## ZrW2AlC2 (zirconium tungsten aluminum carbide) in P63/mmc, no. 194
DFT (r2SCAN) results
bulk modulus: 236 GPa

## TiRh3IrAl in P4/mmm
DFT (r2SCAN) results
bulk modulus: 251 GPa

## NiZnAl2 intermetallic in P42/mnm, no. 136
DFT-PBEsol results
bulk modulus: 114 GPa

## pyrite-type SiN2
DFT (r2SCAN) results
bulk modulus: 351 GPa
experiment: bulk modulus 354 GPa